rhombohedral Cu2Li2NaS3 in R-3m, #166 by r2SCAN+rVV10 => formation energy -0.96 eV/atom
orthorhombic RuYB2 in Pnma, #62 by r2SCAN, from the Fermi surface => mean plasma energy ħω_p 2.14 eV
LiPt2Al in I4/mmm by r2SCAN => cell volume per atom 13.3 Å^3/atom
tetragonal BiIn in P4/nmm, #129 by r2SCAN+rVV10 => cell volume per atom 30.6 Å^3/atom [measured: volume = 29.88 Å³/atom (diffraction)]